Simulation summary

rhombohedral uranyl chloride (UO2Cl2) [R-3m] by r2SCAN+D3(BJ) -> density 5.778 g/cm³, mean distance to the nearest neighbour 2.208 Å, lattice constant a 4.950 Å, lattice constant c 13.85 Å, mean distance from the Cl site to its 6 nearest neighbours 2.969 Å; vs observed: UO2Cl2 (Pnma): density 5.43 g/cm³
cubic niobium (Nb) [Im-3m] by DFT-PBEsol -> density 8.820 g/cm³, mean distance to the nearest neighbour 2.832 Å, lattice constant a 3.271 Å, mean distance from the Nb site to its 8 nearest neighbours 2.832 Å; vs observed: density 8.55 g/cm³ (cubic), a = 3.3 Å (body-centred cubic, 300 K, X-ray diffraction)
Ti4AlC2Te [P-6m2] by DFT-r2SCAN -> density 5.271 g/cm³, mean distance to the nearest neighbour 2.329 Å, lattice constant a 3.209 Å, lattice constant c 13.07 Å, mean distance from the Te site to its 6 nearest neighbours 2.801 Å
tetragonal copper(II) fluoride (CuF2) [P4_2/mnm] by DFT-r2SCAN (remark: not the ground state) -> density 5.043 g/cm³, mean distance to the nearest neighbour 1.876 Å, lattice constant a 4.514 Å, lattice constant c 3.282 Å, mean distance from the Cu site to its 6 nearest neighbours 2.028 Å; vs observed: CuF2 (P21/c): density 4.85 g/cm³